Computed values

K₂OsO₂Br₄ (space group I4/mmm) | r2SCAN+rVV10 | theoretical minimum vertical gap between the valence and conduction bands 1.95 eV | theoretical Eg^SOC 1.94 eV
CuCdAlS₃ (space group Cm) | hybrid DFT (HSE06) | theoretical minimum vertical gap between the valence and conduction bands 1.93 eV | theoretical Eg^SOC 1.93 eV
CaPb₂SnSe₄ (space group P2/m) | hybrid DFT (HSE06) | theoretical minimum vertical gap between the valence and conduction bands 0.47 eV | theoretical Eg^SOC 0.00 eV
C14H9Cl3N2OS (space group P-1) | hybrid DFT (HSE06) | theoretical minimum vertical gap between the valence and conduction bands 4.07 eV | theoretical Eg^SOC 4.06 eV
CsRb₂CaCl₅ (space group Immm) | hybrid DFT (HSE06) | theoretical minimum vertical gap between the valence and conduction bands 6.06 eV | theoretical Eg^SOC 6.06 eV
Ba₂SmMoO₆ (space group P1̄) | hybrid DFT (HSE06) (remark: 4f levels left out) | theoretical minimum vertical gap between the valence and conduction bands 1.28 eV
ErBi2O4Br (space group P4/mmm) | GW (G₀W₀@r2SCAN) (remark: 4f levels left out) | theoretical minimum vertical gap between the valence and conduction bands 3.17 eV | quasiparticle renormalization factor Z at the VBM 0.78 | quasi-particle pole strength at the conduction band bottom 0.83 | theoretical Eg^SOC 2.62 eV | theoretical Eg^dir (with SOC) 3.00 eV
Na₄Ge₂S₅ (space group P1̄) | hybrid DFT (HSE06) | theoretical minimum vertical gap between the valence and conduction bands 3.43 eV | theoretical Eg^SOC 3.32 eV
NaLiO (space group P4/nmm) | hybrid DFT (HSE06) | theoretical minimum vertical gap between the valence and conduction bands 5.10 eV | theoretical Eg^SOC 5.09 eV
Ba₃NiRuIrO₉ (space group P3̄m1) | hybrid DFT (HSE06) | theoretical minimum vertical gap between the valence and conduction bands 1.13 eV
Er3Au3Sb4 (space group I-43d) | hybrid DFT (HSE06) (remark: 4f levels left out) | theoretical minimum vertical gap between the valence and conduction bands 1.16 eV | theoretical Eg^SOC 0.86 eV | theoretical Eg^dir (with SOC) 1.03 eV
C₁₉H₁₁Cl₂MnN₃ (space group P1̄) | hybrid DFT (HSE06) | theoretical minimum vertical gap between the valence and conduction bands 2.59 eV
FeSbS (space group Pbca) | DFT (r2SCAN) | theoretical minimum vertical gap between the valence and conduction bands 0.72 eV | theoretical Eg^SOC 0.71 eV
Cs₃Ag₂O₄ (space group Cmcm) | hybrid DFT (HSE06) | theoretical minimum vertical gap between the valence and conduction bands 2.09 eV
Cs₂KScAt₆ (space group Fm3̄m) | hybrid DFT (HSE06) | theoretical minimum vertical gap between the valence and conduction bands 3.11 eV | theoretical Eg^SOC 2.56 eV | theoretical Eg^dir (with SOC) 2.57 eV
Rb₂LiLaBr₆ (space group P2₁/c) | hybrid DFT (HSE06) | theoretical minimum vertical gap between the valence and conduction bands 5.67 eV | theoretical Eg^SOC 5.54 eV | theoretical Eg^dir (with SOC) 5.54 eV
Y2BiF11 (space group Ibam) | hybrid DFT (HSE06) | theoretical minimum vertical gap between the valence and conduction bands 3.32 eV | theoretical Eg^SOC 3.33 eV | theoretical Eg^dir (with SOC) 3.37 eV
SrH4P2O6 (space group P-1) | GW (G₀W₀@r2SCAN) | theoretical minimum vertical gap between the valence and conduction bands 10.31 eV | quasiparticle renormalization factor Z at the VBM 0.81 | quasi-particle pole strength at the conduction band bottom 0.87 | theoretical Eg^SOC 10.28 eV | theoretical Eg^dir (with SOC) 10.31 eV
SmYO2Br2 (space group P4mm) | r2SCAN+rVV10 (remark: 4f levels left out) | theoretical minimum vertical gap between the valence and conduction bands 4.83 eV
FeF₂ (iron difluoride) (space group Pbca) | hybrid DFT (HSE06) | theoretical minimum vertical gap between the valence and conduction bands 3.71 eV
C₁₈H₁₂CuIN₆S₂ (space group P1̄) | hybrid DFT (HSE06) | theoretical minimum vertical gap between the valence and conduction bands 2.02 eV | theoretical Eg^SOC 1.95 eV | theoretical Eg^dir (with SOC) 1.97 eV
Na₂NiMnO₄ (space group P2/m) | hybrid DFT (HSE06) | theoretical minimum vertical gap between the valence and conduction bands 2.63 eV
K₂PbCoCl₆ (space group P1̄) | hybrid DFT (HSE06) | theoretical minimum vertical gap between the valence and conduction bands 3.82 eV | theoretical Eg^SOC 3.64 eV
Li2BiInSe4 (space group P2/m) | hybrid DFT (HSE06) | theoretical minimum vertical gap between the valence and conduction bands 1.84 eV | theoretical Eg^SOC 1.08 eV | theoretical Eg^dir (with SOC) 1.74 eV
Na₂Cu(SeO₄)₂ (space group P1̄) | hybrid DFT (HSE06) | theoretical minimum vertical gap between the valence and conduction bands 4.68 eV
MgZnPdF6 (space group P-31c) | hybrid DFT (HSE06) | theoretical minimum vertical gap between the valence and conduction bands 4.31 eV
GdI3 (space group C2/m) | hybrid DFT (HSE06) | theoretical minimum vertical gap between the valence and conduction bands 3.51 eV | theoretical Eg^SOC 3.03 eV
K₂Sb₄O₇ (space group C2/c) | DFT (r2SCAN) | theoretical minimum vertical gap between the valence and conduction bands 3.36 eV | theoretical Eg^SOC 3.30 eV
Sr₂ScAlSe₅ (space group Cmc2₁) | hybrid DFT (HSE06) | theoretical minimum vertical gap between the valence and conduction bands 2.55 eV | theoretical Eg^SOC 2.29 eV | theoretical Eg^dir (with SOC) 2.43 eV
zinc-blende copper monochloride | hybrid DFT (HSE06) | theoretical minimum vertical gap between the valence and conduction bands 2.41 eV | theoretical Eg^SOC 2.34 eV [experiment: optical gap 3.2 eV (Z3 exciton absorption), band gap 3.31 eV]
Rb₂Te₅ (space group C2/m) | GW (G₀W₀@r2SCAN) | theoretical minimum vertical gap between the valence and conduction bands 1.22 eV | quasiparticle renormalization factor Z at the VBM 0.73 | quasi-particle pole strength at the conduction band bottom 0.74 | theoretical Eg^SOC 0.91 eV | theoretical Eg^dir (with SOC) 1.18 eV
RbCuMgCl₆ (space group C2) | hybrid DFT (HSE06) | theoretical minimum vertical gap between the valence and conduction bands 1.53 eV | theoretical Eg^SOC 1.37 eV